Within PET-MAD-S 1.6 (machine-learned potential), Zn2Hg2S3Se (Pmm2) is found to have a volume of 23.4 Å³ per atom.

ordered Sn<sub>0.5</sub>Ge<sub>1.5</sub>SiN<sub>4</sub> (Pm) was studied in PBE, where its computed max. energy gap near E<sub>F</sub> equals 2.075 eV and its computed electronic gap between occupied and empty levels equals 2.075 eV.

Within PBEsol, ordered Si<sub>0.5</sub>Ge<sub>2.5</sub>N<sub>4</sub> (I-4) is found to have an ε<sub>∞</sub> (isotropic average) of 5.597, a n<sub>∞</sub> (orientational average) of 2.366 and a birefringence Δn (n<sub>e</sub> − n<sub>o</sub>) of -0.003.

the CdSbS<sub>2</sub>Cl(001) surface (Pnma) (19.2 Å thick) was studied in PBE, where its ionization potential (IP) equals 5.41 eV.

Within LDA, the (10-10) surface of WN (P63mc) (10.0 Å film) (remark: doubtful) is found to have a mean NN distance of 1.960 angstrom and a smallest interatomic separation of 1.925 angstrom.

Within LDA, the ScCdInO<sub>4</sub>(11-20) surface (R3m) (3.4 Å thick) is found to have an electron affinity (EA) of 4.28 eV.

Within PBEsol, HfInC<sub>2</sub> (P2/m) is found to have a density of states within about 0.4 eV of the Fermi energy of 0.434 states/eV per atom.

the WMoC(010) surface (P2<sub>1</sub>2<sub>1</sub>2) (7.8 Å thick) was studied in vdW-DF-cx (remark: doubtful: it includes the strain energy of another functional's geometry), where its γ<sub>surf</sub> equals 3.91 J m-2.

Within PBE, the ScBN<sub>2</sub>(001) surface (C2/m) (14.6 Å thick) is found to have a mean NN distance of 1.657 angstrom, a distance between the top and bottom atomic planes of the slab of 12.79 angstrom and a smallest interatomic separation of 1.422 angstrom.

the ordered W<sub>0.5</sub>Mo<sub>0.5</sub>(001) surface (P2<sub>1</sub>/m) (5.1 Å thick) was studied in PBEsol, where its WF equals 4.38 eV.

Within MACE-MPA-0 (machine-learned potential), the Cu<sub>4</sub>Al<sub>3</sub>(11-20) surface (R-3m) (5.4 Å thick) is found to have a γ<sub>surf</sub> of 1.11 J m-2.

the MgPbS<sub>2</sub>(010) surface (Pmmn) (11.4 Å thick) was studied in r²SCAN, where its electron affinity (EA) equals 2.85 eV.

Within optB88-vdW, a 2D sheet of Hf<sub>2</sub>ZrS<sub>6</sub> (R-3) (1 monolayer) is found to have an ionization potential (IP) of 6.81 eV.

the delta′-NbN(10-10) surface (7.7 Å thick) was studied in r²SCAN, where its density of states within about 0.2 eV of the Fermi energy equals 0.426 states/eV per atom.

A neutral Se monovacancy (VSe) in 2H-WSe<sub>2</sub> (supercell size: 24 atoms, chemical potential limit: Se-rich) was studied in PBE+D3(BJ), where its energy of formation equals 3.23 eV.

the Bi<sub>2</sub>OSe<sub>2</sub>(100) surface (P4/nmm) (6.1 Å thick) was studied in PBE, where its ionization potential (IP) equals 4.83 eV.

B substituting for Si in α-cristobalite SiO2 (P41212) (12.5% B) was studied in HSE06@PBE, where its computed max. energy gap near E<sub>F</sub> equals 6.549 eV, its computed electronic gap between occupied and empty levels equals 0.986 eV, its total spin moment per cell equals 1 Bohr magnetons and its maximum spin magnetic moment on a single atom equals 0.141 Bohr magnetons. In the lab, undoped SiO2 (amorphous, fused silica) shows a band gap of 9.0 eV (298 K).

ordered Sn<sub>0.5</sub>Ge<sub>0.5</sub>Bi<sub>2</sub>Te<sub>4</sub> (Cm) was studied in vdW-DF2 (remark: doubtful: the gap is so narrow that the bands may be inverted), where its direction-averaged hole mass m<sub>h</sub> (harmonic mean) equals 0.256 m_0.

Within PBEsol, ThRu3B2 (P6/mmm) is found to have a density of states within about 0.4 eV of the Fermi energy of 0.691 states/eV per atom.

Within HSE06+D3(BJ), a neutral Hg monovacancy (VHg) in metacinnabar (HgS) (32 atoms/cell) is found to have a total spin moment per cell of 2.003 Bohr magnetons and a maximum spin magnetic moment on a single atom of 0.113 Bohr magnetons.

Within PBE, TiSiC2 (P3m1) is found to have a computed smallest valence-to-conduction band gap at the same k-point of 1.029 eV.

Within TPSS, the ordered Ge<sub>0.25</sub>Si<sub>0.75</sub>(010) surface (P2<sub>1</sub>/m) (H-passivated thin film, t = 7.8 Å) is found to have an ionization potential (IP) of 4.92 eV.

Within HSE06@PBE, the Ga<sub>2</sub>AlP<sub>3</sub>(11-20) surface (P3m1) (3.9 Å thick) is found to have an electron affinity (EA) of 3.47 eV.

YAl<sub>3</sub>PN<sub>3</sub> (Cm) was studied in MACE-MPA-0 (machine-learned potential), where its Hill-averaged shear modulus G<sub>H</sub> equals 61.02 GPa, its Young's modulus (Voigt–Reuss–Hill average) equals 158.9 GPa, its maximum phonon frequency at Γ (simulation cell) equals 635.2 1/cm, its alloy formation enthalpy from the Cm parent compounds YAl<sub>3</sub>N<sub>4</sub> and YAl<sub>3</sub>P<sub>4</sub> equals -81.65 meV/atom, its Poisson's ratio (Voigt–Reuss–Hill average) equals 0.302 and its longitudinal wave speed c<sub>L</sub> in a polycrystal equals 7.760 km s⁻¹.

zinc-blende AlP (F-43m) was studied in PBE, where its ΔH<sub>f</sub> equals -0.64 eV/atom. Experimentally, it has a formation enthalpy of -166.5 kJ/mol (single crystal, 298 K).

A neutral Ir-on-Ni antisite defect (IrNi) in IrNiAs (P4/nmm) (relative to the pure elements, supercell of 24 atoms) was studied in MACE-MPA-0 (machine-learned potential), where its energy of formation equals 0.91 eV.

Within PBEsol, cubic perovskite CsCdBr<sub>3</sub> is found to have a volume of 32.9 Å³ per atom. When it is measured, the volume is 30.28 Å³/atom (diffraction).

Within LDA, ordered MgSe<sub>0.75</sub>S<sub>0.25</sub> (Pm-3m) is found to have a computed max. energy gap near E<sub>F</sub> of 1.844 eV and a computed electronic gap between occupied and empty levels of 1.844 eV.

the B1 PbS(001) surface (9.0 Å thick) was studied in r²SCAN, where its ionization potential (IP) equals 4.65 eV. As measured, PbS (Fm-3m) has an ionisation energy of 5 eV (photoemission threshold).

A 2D sheet of TiSn<sub>4</sub>S<sub>10</sub> (C2/m) (2-layer slab) was studied in LAK, where its electron affinity (EA) equals 5.75 eV.

Within r2SCAN+rVV10, Sb substituting for Se in trigonal Se (P3221) (1 in 27) (remark: doubtful: it includes the strain energy of another functional's geometry) is found to have a ΔE<sub>sub</sub> of -0.33 eV.

Within PBE, a 2D sheet of ZrPtS<sub>2</sub>Se<sub>2</sub> (Pm) (4-layer slab) is found to have a computed band gap of 0.24 eV.